formula & space group & case & functional & remark & result & lab value \\
\hline
Mg₅VO₆ & C2/m & - & DFT-r2SCAN & - & phonon mean free path at 50% cumulative lattice thermal conductivity at 300 K (BTE, r2SCAN) 62.4 nm; four-phonon scattering rate of heat-carrying phonons normalized to their total rate at 300 K (Boltzmann equation, r2SCAN functional) 6.2 % & - \\
Mg₂OsH₆ & Fm3̄m & - & DFT-r2SCAN & - & D_calc 5.55 g/cm³; formation energy with respect to competing phases -122 meV atom⁻¹; cohesive energy E_c 3.24 eV per atom & - \\
ScFeCo₂(112̄6) surface & R3̄m & - & DFT-r2SCAN & - & specific surface energy 2.20 J m⁻² & - \\
TmRhO3 & Pnma & (001) surface & r²SCAN+rVV10 & - & specific surface energy 2.26 J m⁻² & - \\
FeNiAs₄ & P2/m & - & DFT-r2SCAN & - & V/N 15.7 A^3/atom & - \\
CaCdZn₂O₄(1 1 0) surface & I4̄2m & - & DFT-r2SCAN & - & E_vac − E_VBM 5.69 eV & - \\
Mn₄Fe₂Ga₃ & C2/m & - & DFT-r2SCAN & the magnetic order is undecided & net spin moment 0.65 μB per atom & - \\
Sn₄P₃ & R3̄m & - & anisotropic Eliashberg theory in PBEsol & - & T_c obtained by solving the anisotropic Eliashberg equations 0.3 K & - \\
TiIn & P4/mmm & - & DFT-r2SCAN & - & maximum atomic magnetic moment μ_max 1.08 μB; μ_0M 0.00 T; unsigned degree of spin polarisation at E_F 0.00 %; energy of the lowest non-ferromagnetic order relative to the ferromagnetic state -21 meV per magnetic atom & - \\
Zn3TeSe2 & Cc & - & r²SCAN+rVV10 & - & V/N 24.2 A^3/atom & - \\
CaCuBi & P6₃/mmc & - & DFT-r2SCAN & only rough, in a semimetal & intermediate-to-maximum principal plasma frequency ratio 1 & - \\
Y₇In₃N₂ & I4/mmm & - & DFT-r2SCAN & - & heat of formation -1.05 eV per atom & - \\
Zr8ON4 & P-4m2 & - & DFT-r2SCAN & - & D_calc 6.87 g/cm³; formation energy with respect to competing phases 48 meV atom⁻¹; cohesive energy E_c 6.84 eV per atom; Fermi-level density of states 0.53 per eV per atom & - \\
CdTi₂O₅ & Cmcm & - & DFT-r2SCAN & - & heat of formation -2.79 eV per atom & - \\
KMn(CO₃)₂ & P1̄ & - & r²SCAN+U & - & rigidity modulus 28 GPa; Young's modulus of elasticity 71 GPa & - \\
Ca2PbO4 & Pbam & - & r²SCAN+rVV10 & - & D_calc 6.11 g/cm³; formation energy with respect to competing phases -46 meV atom⁻¹; cohesive energy E_c 5.13 eV per atom & - \\
Al₅C₃N & P6₃/mmc & - & full matrix elements in PBEsol, on HSE06's bands & - & μ_e from full e–ph matrix elements 280 cm2/V·s & - \\
Li₄Ba₃Bi₄ & Immm & - & r²SCAN+rVV10 & - & bulk elastic modulus 31 GPa & - \\
Bi₁₂GeO₂₀ & I23 & - & DFT-HSE06 & - & calculated min. direct gap 3.97 eV; calculated electronic band gap E_g with SOC included 3.28 eV & band gap = 3.25 eV (optical) \\
BaMn2O(AsO4)2 & C2 & - & r²SCAN+U & - & rigidity modulus 28 GPa; Young's modulus of elasticity 73 GPa & - \\
ordered CdSnAs₁.₅P₀.₅ & C2 & - & r²SCAN+rVV10 & - & heat of formation -0.18 eV per atom & - \\
Ag₃BO₃ & R3̄c & - & r²SCAN, of the electrons alone, at long wavelengths & - & optical anisotropy Δn 0.152; index of refraction 2.236 & - \\
Tl₃VSe₄ & I4̄3m & - & DFT-HSE06 & - & calculated band gap E_g 2.31 eV & - \\
Ti₅VC₃ & C2/m & - & DFT-r2SCAN & - & V/N 12.7 A^3/atom & - \\